Simulation summary

optPBE-vdW predicts that Li2TeS4 (space group I-42m) has an E_f of -0.52 eV atom⁻¹. r2SCAN meta-GGA predicts that Zn3Be2S3Te2 (space group R3m) (+1.8% shear, axes [0001] and [1-100]) has an average electron effective mass of 0.24 mₑ. PET-OMAD-S (machine-learned potential) predicts that ZnSnSe2 (space group P4/mmm) (remark: without LO-TO splitting) has a maximum zone-center phonon frequency (no LO-TO splitting) of 149 1/cm. SevenNet-0 (machine-learned potential) predicts that Pd7Ta (space group I4/mmm) has a frequency of the lowest Γ-point optical mode (negative values denote imaginary frequencies) of 61.34 1/cm. DFT (PBEsol) predicts that SiSe2 (space group P2_1/c) (under uniaxial strain of -3% in the [010] direction, other dimensions fixed) has a strain energy per atom of 2.876 meV/atom and a uniaxial stress (tension positive) of -1.009 GPa. DFT (PBEsol) predicts that AuPd3Fe2 (space group P4/mmm) (magnetic moments reversed on every other (110) plane) has a calculated density of 12.32 g/cm³ and a ⟨dNN⟩ of 2.614 angstrom. SCAN+rVV10 predicts that MgTi3Ru4 (space group R-3m) has a near-Fermi-level density of states (DOS, window half-width ≈ 0.2 eV) of 0.670 states/eV per atom. r2SCAN meta-GGA predicts that Pb4CdSe5 (space group I4/mmm) (+1% equibiaxial strain in (110)) has an average volume per atom of 28.9 Å^3/atom. r2SCAN meta-GGA gives NaLi2WO4 (space group I-42m) a near-Fermi-level density of states (DOS, window half-width ≈ 0.2 eV) of 0.532 states/eV per atom. rVV10 gives C12H10N2Te2 (space group P1) (at p = 4.5 GPa) (remark: doubtful: the cell isn't fully relaxed) an average volume per atom of 9.8 Å^3/atom. r2SCAN meta-GGA gives NiAs-type AlP (space group P63/mmc) (-2.25% biaxial strain in the (11-20) plane, other dimensions held) a ⟨dNN⟩ of 2.468 angstrom, a shortest center-to-vertex distance in the P coordination polyhedron of 2.468 angstrom and a largest P–ligand distance in the first coordination shell of 2.489 angstrom. LDA+U predicts that ZrP (space group P63/mmc) (on the lattice of NpP) has a calculated band gap of 0.00 eV. HSEsol predicts that Sn2TiS6 (space group P-31m) has a calculated band gap of 0.88 eV. DFT (PBEsol) predicts that FeB (space group Cmcm) (magnetic moments in a 120° spiral) has a net spin moment of 0.00 μB/atom. As measured, FeB (Pnma) has a saturation moment per atom of 0.56 μB (extrapolated to 0 K). HSE06 hybrid DFT predicts that Cu3AsS3Se (space group Ama2) (remark: doubtful) has a calculated band gap of 0.38 eV. DFT (PBEsol) gives Al3PtCoPdHf3 (space group P-6) a near-Fermi-level density of states (DOS, window half-width ≈ 0.2 eV) of 0.468 states/eV per atom. r2SCAN meta-GGA predicts that SnGe5 (space group Cm) has a conventional-cell β of 105.9 deg. r2SCAN meta-GGA predicts that Ga3AlS4Br4 (space group Cm) (using the AlGa3S4I4 cell parameters) has a harmonic mean of the directional hole effective masses of 1.593 mₑ. DFT-LDA predicts that Pt (space group Fm-3m) (-2.4% uniaxial strain along [001]) has a near-Fermi-level density of states (DOS, window half-width ≈ 0.2 eV) of 1.827 states/eV per atom and an average electron speed at the Fermi level of 4.196 10⁵ m/s. r2SCAN meta-GGA predicts that monoclinic Ag2CO3 has an average volume per atom of 12.5 Å^3/atom. Experimentally, Ag2CO3 (P21/m) has a volume of 12.57 Å³/atom (diffraction). DFT (PBEsol) predicts that C15 CaPt2 (space group Fd-3m) (on the lattice of CaRh2) (remark: without LO-TO splitting) has a maximum zone-center phonon frequency (no LO-TO splitting) of 262 1/cm. PBEsol+DMFT gives Zn2CuMgO4 (space group I-42m) (at p = 2 GPa) a calculated band gap of 3.25 eV. HSE06+D3(BJ) predicts that PtNbSSe3 (space group P3m1) has a calculated band gap of 0.00 eV. DFT-LDA gives MnCa2O3 (space group Immm) a largest on-site spin moment of 4.280 Bohr magnetons.